Simulation summary

Formula; Symmetry; System; Method; Remark; Result; lab value
Ta2NbN3; Cm; -; revTPSS; -; volume 11 Å³ per atom; -
ordered Si₀.₅Ge₀.₁₂₅Sn₀.₃₇₅; No. 35; (001)-plane biaxial strain: +1.6%, cell clamped out of plane; DFT (PBEsol); -; "density of states within about 0.2 eV of the Fermi level 0.034 states/eV per atom; energy relative to the unstrained cell 5.466 meV/atom; mean in-plane stress, positive in tension 2.227 GPa"; -
SnTiPb₂O₆; No. 25; -; DFT (PBEsol); -; "density 8.534 g/cm³; mean distance to the nearest neighbour 2.047 Å; lattice constant a 3.998 Å; lattice constant b 7.930 Å; lattice constant c 4.154 Å; mean distance from the Pb site to its 12 nearest neighbours 2.880 Å"; -
tetragonal TiBaO₃; -; -; PBE0; -; calculated smallest direct gap 4.558 eV; smallest direct gap = 3.13 eV (tetragonal, single crystal, 298 K, from k^2 extrapolation, optical absorption edge)
Y₂InGaN₄; No. 10; -; MACE-MPA-0 (machine-learned potential); without LO-TO splitting; highest zone-center phonon 543 cm⁻¹; -
InGe; No. 119; constrained to the PbGe lattice; DFT (PBEsol); -; "mean distance to the nearest neighbour 2.925 Å; mean distance from the In site to its 6 nearest neighbours 2.995 Å"; -
ordered W₀.₅Mo₀.₅Se₂; No. 187; -; r²SCAN+D3(BJ)-ATM; -; formation energy -0.7 eV per atom; -
Pb₇S₄Se₃; No. 166; R3̄m ordering, 43% unlike pairs; DFT (PBEsol); -; volume 27 Å³ per atom; -
ScCsRb₂F₆; No. 87; (110) plane strained biaxially by -2.4%; r2SCAN meta-GGA; -; volume 20 Å³ per atom; -
ordered InSe₀.₅S₀.₅; No. 160; -; PBE+D3(BJ); -; lowest optical phonon at the zone centre (negative if imaginary) 42.26 cm⁻¹; -
W; -; -; DFT (PBE); -; "density of states within about 0.2 eV of the Fermi level 0.444 states/eV per atom; mean Fermi velocity 8.226 10⁵ m/s"; -
Al₂AgCuSe₄; No. 82; (001) plane strained biaxially by -2%; PBEsol+D3(BJ); -; calculated smallest direct gap 0.943 eV; -
NaCu7O4; C2/m; +1.5% shear strain between [010] and [001]; DFT (PBE); -; "mean distance to the nearest neighbour 1.885 Å; shortest distance from Cu to its first shell of neighbours 1.831 Å; longest distance from Cu to its first shell of neighbours 1.885 Å"; -
Sc2InN3; C2/m; -; RPBE; -; calculated smallest direct gap 1.738 eV; -
TaNaN₂; No. 166; constrained to the CuTaN₂ lattice; DFT (PBEsol); -; hole mass (harmonic mean over directions) 0.829 m_e; -
Ta3Mo; P4/mmm; -; DFT-LDA; -; lowest optical phonon at the zone centre (negative if imaginary) 129.0 cm⁻¹; -
CdCu2O3; P3m1; -; MACE-MPA-0 (machine-learned potential); -; formation energy -0.7 eV per atom; -
Al₆TaTi; No. 65; (001) plane strained biaxially by +3%; PW91; -; density of states within about 0.2 eV of the Fermi level 0.298 states/eV per atom; -
LiF₂H; No. 166; -; revTPSS; -; volume 8 Å³ per atom; -
AgGaSeS; I212121; -3% biaxial strain in the (001) plane, other dimensions held; r2SCAN meta-GGA; doubtful; energy relative to the unstrained cell 19.80 meV/atom; -
PtSi; No. 59; -; MACE-MPA-0 (machine-learned potential); -; volume 14 Å³ per atom; PtSi (Pnma): volume = 14.79 Å³/atom (diffraction)
ordered GaTe₀.₅Se₀.₅; No. 186; -; rev-vdW-DF2; -; bulk modulus 27 GPa; -
ordered Cd₀.₇₅Zn₀.₂₅Se; No. 4; -; DFT (PBEsol); -; volume 27 Å³ per atom; -
InBAs2; P3m1; -; DFT-LDA; -; volume 20 Å³ per atom; -
CoFeMn; No. 107; -; DFT (PBEsol); -; magnetic moment 2.1 μB per atom; -
TiV₂HfSi₈; No. 8; -; SevenNet-0 (machine-learned potential); "doubtful: it relaxed to a cell whose proportions differ from the given one's by over 8%; without LO-TO splitting"; highest zone-center phonon 408 cm⁻¹; -
ordered Hf₀.₇₅Zr₀.₂₅; No. 25; under 2 GPa pressure; DFT (PBEsol); -; "lattice constant a 3.153 Å; lattice constant b 4.996 Å; lattice constant c 5.448 Å; density 12.13 g/cm³; mean distance to the nearest neighbour 3.087 Å; shortest distance from Hf to its first shell of neighbours 3.085 Å"; -
Sn3S5Se; P3m1; -2.25% biaxial strain in the (0001) plane; DFT (PBEsol); -; hole mass (harmonic mean over directions) 0.457 m_e; -
Zr₂N₂O; No. 9; -; r2SCAN meta-GGA; -; "density 5.822 g/cm³; mean distance to the nearest neighbour 2.066 Å; lattice constant a 9.457 Å; lattice constant b 5.576 Å; lattice constant c 5.869 Å; β of the conventional cell 123.4 °"; -
RuWO₄; No. 65; (100)-plane biaxial strain: -2.25%, cell clamped out of plane; DFT (PBE); -; "density of states within about 0.2 eV of the Fermi level 0.462 states/eV per atom; energy relative to the unstrained cell 24.44 meV/atom; mean in-plane stress, positive in tension -16.17 GPa"; -
TiSi₂O₆; No. 5; -1.2% axial strain in the [010] direction; DFT (PBE); -; "longest distance from Si to its first shell of neighbours 1.636 Å; mean transverse strain -0.003 %"; -
Sc2GaAl2N5; R-3m; -; r2SCAN meta-GGA; -; calculated smallest direct gap 1.996 eV; -